{"compound": "ordered In0.5Al0.5N (11-20) surface", "space_group": "R-3m, rhombohedral", "system": "4.6 Å film", "measured": "In0.5Al0.5N (alloy, wurtzite, P63mc): optical gap 2.56 eV (film, sputtered on sapphire, degenerate n-type 10^20-10^21 cm-3, Burstein-Moss shifted)", "method": "HSEsol", "calculated energy band gap [eV]": 0.00}
{"compound": "Cd3F2Cl4", "space_group": "I4/mmm, tetragonal", "method": "HSE06@PBE", "calculated energy band gap [eV]": 3.81}
{"compound": "GaB2As3", "space_group": "Cmc21, orthorhombic", "method": "HSEsol", "calculated energy band gap [eV]": 1.46}
{"compound": "ordered Mg0.5Zn0.5SiO3", "space_group": "R3, rhombohedral", "method": "GW (G0W0 from PBE)", "calculated energy band gap [eV]": 6.73}
{"compound": "α-Mg3Bi2 (11-20) surface", "system": "4.7 Å film", "measured": "Mg3Bi2 (amorphous): optical gap 0.15 eV (film, possibly lowered by composition fluctuations, optical measurements)", "method": "r²SCAN", "calculated energy band gap [eV]": 1.33}
{"compound": "molybdenum tin silicide (MoSnSi)", "space_group": "P3212, trigonal", "system": "(0001) facet, 7.0 Å film", "method": "HSE03", "calculated energy band gap [eV]": 0.00}
{"compound": "α-Ga2O3", "space_group": "R-3c", "system": "(0001) surface, 11.2 Å film", "measured": "bulk Ga2O3 (α, corundum, R-3c): band gap 5.1 eV", "method": "HSE06@PBE", "calculated energy band gap [eV]": 4.55}
{"compound": "CaCl2-type CaBr2", "space_group": "Pnnm", "system": "(001) surface, 10.8 Å film", "method": "GGA-PBEsol", "calculated energy band gap [eV]": 4.37}
{"compound": "Ta-W-Mo compound Ta2WMo2", "space_group": "Fmmm, orthorhombic", "method": "GGA-PBE", "calculated energy band gap [eV]": 0.00}
{"compound": "zirconium platinum silicide (ZrPtSi)", "space_group": "Pnma, orthorhombic", "system": "(0 1 0) facet, 7.8 Å film", "method": "r²SCAN", "calculated energy band gap [eV]": 0.00}
{"compound": "Te", "system": "thin film exposing the (0001) face, about 8 Å thick, with S for the outermost Te", "method": "HSE", "calculated energy band gap [eV]": 0.00}
{"compound": "zirconium oxide (ZrO2)", "space_group": "Pca21, orthorhombic", "measured": "ZrO2 (phase not stated): band gap 5.7 eV (approximate)", "method": "GGA-PBE", "calculated energy band gap [eV]": 4.01}
{"compound": "rhombohedral CsGeBr3 (11-20) surface", "space_group": "R3m, rhombohedral", "system": "12.0 Å film", "method": "PBE0@PBE", "calculated energy band gap [eV]": 3.71}
{"compound": "ordered Ba0.5Sr0.5Zr0.5Ti0.5O3", "space_group": "Pmmm, orthorhombic", "method": "r2SCAN0", "calculated energy band gap [eV]": 4.93}
{"compound": "stage-2 lithiated graphite (LiC12)", "measured": "band gap 0 eV (a metal, no gap)", "method": "PBE+D4", "calculated energy band gap [eV]": 0.00}
{"compound": "TaPO5", "space_group": "C2/c, monoclinic", "method": "r2SCANh", "calculated energy band gap [eV]": 4.99}
{"compound": "hcp Cu (10-10) surface", "space_group": "P63/mmc, hexagonal", "system": "10.9 Å film", "measured": "bulk Cu (Fm-3m): band gap 0 eV (a metal, no gap)", "method": "WC", "calculated energy band gap [eV]": 0.00}
{"compound": "Pd-Au-Sn compound PdAuSn8", "system": "thin film exposing the (010) face, about 12 Å thick (on the ordered crystal's own axes), with In for the outermost Sn", "method": "rev-vdW-DF2", "calculated energy band gap [eV]": 0.00}
{"compound": "beta-Zn2V2O7", "space_group": "C2/m", "system": "(110) surface, 15.1 Å film", "method": "HSE", "calculated energy band gap [eV]": 3.66}
{"compound": "BaLi2GeS4 (1 0 0) surface", "space_group": "I-42m, tetragonal", "system": "16.7 Å film", "measured": "bulk BaLi2GeS4 (I-42m): band gap 3.66 eV (powder)", "method": "r²SCAN", "calculated energy band gap [eV]": 2.53}
{"compound": "ordered Si0.5Ge0.5 (0 1 0) surface", "space_group": "C2/c, monoclinic", "system": "11.8 Å film, hydrogen-capped", "measured": "Si0.5Ge0.5 (alloy, amorphous): optical gap 1.45 eV (film, hydrogenated a-Si,Ge:H, about 50 at.% Ge, glow discharge, Tauc plot)", "method": "HSE06@PBE", "calculated energy band gap [eV]": 1.56}
{"compound": "Ga4Al3InSb8", "space_group": "R3m", "method": "HSE", "calculated energy band gap [eV]": 1.01}
{"compound": "ordered Sn0.625Si0.375", "space_group": "P-43m, cubic", "method": "r²SCAN", "remark": "doubtful: the gap is so narrow that the bands may be crossed or inverted", "calculated energy band gap [eV]": 0.13}
{"compound": "thorium ruthenium germanide (ThRu2Ge2)", "space_group": "I4/mmm, tetragonal", "system": "(1 0 0) facet, 4.2 Å film", "method": "r2SCAN+D3(BJ)+SOC", "calculated energy band gap [eV]": 0.00}